La3Ge3Cl2 (C2/m): calculated and measured properties

Volume
- calculated, r²SCAN+rVV10: 25.88 Å³/atom
- lab: 25.76 Å³/atom (diffraction)